RbNaAl2H4 (P21/m) by HSE => theoretical least direct gap 1.43 eV
ScNi4Sb (F-43m) by r²SCAN => volume 13.4 Å³ per atom
orthorhombic RbGe3As3 (No. 36) by HSE => theoretical band gap 1.53 eV
hexagonal SrIn2P2 (No. 194) by HSE => theoretical band gap 0.97 eV
CsCuF3 (I4/mcm) by HSE => theoretical least direct gap 4.94 eV, density 4.91 g/cm³
hexagonal WSi2N4 (No. 194) by HSE => theoretical band gap 2.59 eV
monoclinic CsCr5Te2S6 (No. 12) by GGA-PBE => energy of formation -0.70 eV per atom
rhombohedral Gd2CSe (No. 166) by GGA-PBE => theoretical band gap 0.00 eV
NaGdBr3Cl (P-1) by r2SCAN+rVV10 (remark: the magnetic order is undecided) => net moment 1.17 μB per atom
orthorhombic BaRh2Zn3 (No. 63) by r²SCAN => energy of formation -0.43 eV per atom
Ba3Zn3(TeO6)(PO4)2 (P321) by HSE => theoretical least direct gap 5.12 eV, theoretical band gap with spin-orbit coupling 5.05 eV, density 5.09 g/cm³, energy above competing phases -22 meV/atom
orthorhombic La2FeN3 (No. 71) by r²SCAN => bulk modulus 156 GPa
hexagonal Cs4RbPtAu3 (No. 194) by GGA-PBE => net moment 0.00 μB per atom
monoclinic Li2Si4O9 (No. 5) by r²SCAN => net moment 0.00 μB per atom
filled β-cristobalite-type CsTaN2 by GGA-PBE => theoretical least direct gap 2.15 eV [experiment: band gap 2.2 eV (powder, diffuse reflectance)]
Hf3Nb2Ga4 (P63/mcm) by r²SCAN => energy of formation -0.52 eV per atom
tetragonal FeO (No. 142) by r2SCAN+U => energy of formation -1.43 eV per atom [experiment: FeO (wüstite, Fm-3m): formation enthalpy -1.41 eV/atom (298.15 K, actual composition about Fe0.95O)]
monoclinic BaBe4O5 (No. 12) by r²SCAN => energy of formation -2.82 eV per atom
orthorhombic MgFeGa2 (No. 62) by r²SCAN => largest atomic moment 1.99 μB, magnetisation 0.00 T, size of the spin polarisation at Fermi level 0.0 %, lead of parallel spins over the best other order -140 meV per magnetic atom
AlB2-type WB2 (No. 191) by GGA-PBE => energy of formation -0.08 eV per atom
triclinic KNaB2S4 (No. 2) by r2SCAN+rVV10 => shear modulus 14.7 GPa, Young's modulus 37.4 GPa
orthorhombic K2AgSb (No. 63) by HSE => theoretical least direct gap 1.94 eV
tetragonal AgHg2AlSe4 (No. 121) by r2SCAN+rVV10 => theoretical least direct gap 0.43 eV
tetragonal Ta5WTe2 (No. 99) by r2SCAN+rVV10 => net moment 0.00 μB per atom
cubic Li4Pt3O8 (No. 212) by r²SCAN => energy of formation -1.27 eV per atom
Cs4AsI (I41/amd) by r2SCAN+rVV10 => volume 55.5 Å³ per atom
ZnB2O4 (Pc) by GGA-PBE => net moment 0.00 μB per atom
tetragonal K2NiH4 (No. 139) by r²SCAN => density 1.94 g/cm³, energy above competing phases 6 meV/atom, cohesive energy 2.50 eV/atom
Na4Fe5O10 (C2/m) by r2SCAN+U => theoretical band gap 0.53 eV
triclinic Li11Co2N7 (No. 1) by r²SCAN => theoretical band gap 0.38 eV
triclinic NbTeICl2 (No. 2) by r2SCAN+D4 => volume 31.0 Å³ per atom
orthorhombic CsNiInF6 (No. 74) by r2SCAN+U => theoretical band gap 3.87 eV